Experimentally, SbNbO4 (Pna21) has a band gap of 3.1 eV (powder, diffuse reflectance). When SbNbO4 (Cmmm) is calculated with PBEsol, the computed band-gap energy is 0.3 eV.